We ran HSE on neutral H in an interstitial position in Cd$_{5}$PbS$_{2}$Se$_{4}$ in Cm, #8 (36-atom cell) and found that its theoretical largest E$_{g}$ near the Fermi energy is 1.567 eV and its theoretical energy separation between the highest filled and lowest empty states is 0.000 eV.
When Sb substituting for Pb in MgPbBr4 in P2/m (1 in 4) is calculated with HSE06+D3(BJ), the theoretical largest E$_{g}$ near the Fermi energy is 1.414 eV, the theoretical energy separation between the highest filled and lowest empty states is 1.405 eV, the total spin magnetic moment of the cell is 1 μ_B and the maximum local spin moment is 0.476 μ_B.
When a Se atom occupying a Mo lattice site (site 2 of 2) in β′-MoO$_{3}$ (1 in 8) is calculated with DFT-LDA, the theoretical largest E$_{g}$ near the Fermi energy is 1.806 eV and the theoretical energy separation between the highest filled and lowest empty states is 1.806 eV. In the lab, undoped MoO3 (Pnma) shows a band gap of 2.8 eV (powder, diffuse reflectance).
When a neutral Cu monovacancy in CuSrF$_{4}$ in I4/mcm, #140 (24-atom cell) is calculated with r²SCAN, the theoretical largest E$_{g}$ near the Fermi energy is 3.300 eV and the theoretical energy separation between the highest filled and lowest empty states is 0.071 eV.
We ran TASK on a neutral O vacancy (next to 1 Ge) in Mg2Sn2GeO8 in C2/m (26-atom cell) and found that its theoretical largest E$_{g}$ near the Fermi energy is 2.462 eV and its theoretical energy separation between the highest filled and lowest empty states is 2.462 eV.
We ran GGA-PBEsol on a neutral Hg monovacancy in Ga$_{2}$HgS$_{2}$Se$_{2}$ in P1, #1 (35-atom cell) and found that its theoretical largest E$_{g}$ near the Fermi energy is 1.176 eV and its theoretical energy separation between the highest filled and lowest empty states is 1.176 eV.
When Ga$_{2}$Mn$_{2}$S$_{5}$ in P$\bar{3}$m1, #164 is calculated with ωB97X (remark: not the ground state), the theoretical largest E$_{g}$ near the Fermi energy is 5.759 eV, the theoretical energy separation between the highest filled and lowest empty states is 5.759 eV and the maximum local spin moment is 4.504 μ_B. As measured, Ga2Mn2S5 (P-3m1) has a band gap of 1.58 eV (powder, diffuse reflectance).
When Ba2Mn2As2O in C2/m is calculated with r²SCAN, the theoretical largest E$_{g}$ near the Fermi energy is 1.165 eV and the theoretical energy separation between the highest filled and lowest empty states is 1.165 eV.
When a W atom occupying a Mo lattice site in MoN$_{2}$ in P$\bar{6}$m2, #187 (1 in 12) is calculated with TASK, the theoretical largest E$_{g}$ near the Fermi energy is 1.142 eV and the theoretical energy separation between the highest filled and lowest empty states is 1.142 eV.
When a B atom occupying a N lattice site in pyrite-type GeN$_{2}$ (1 in 16) is calculated with HSE, the theoretical largest E$_{g}$ near the Fermi energy is 2.216 eV and the theoretical energy separation between the highest filled and lowest empty states is 0.000 eV.
When the neutral Zn self-interstitial in ZnO in Pbca, #61 (32-atom cell) is calculated with r2SCAN+D3(BJ), the theoretical largest E$_{g}$ near the Fermi energy is 1.110 eV and the theoretical energy separation between the highest filled and lowest empty states is 1.110 eV. When undoped ZnO (P63mc) is measured, the band gap is 3.25 eV (direct).
When a neutral Sc-on-Zn antisite (site 1 of 2) in ScZn2BiO6 in R3 (40-atom cell) is calculated with r2SCAN50 (remark: doubtful), the theoretical largest E$_{g}$ near the Fermi energy is 3.805 eV.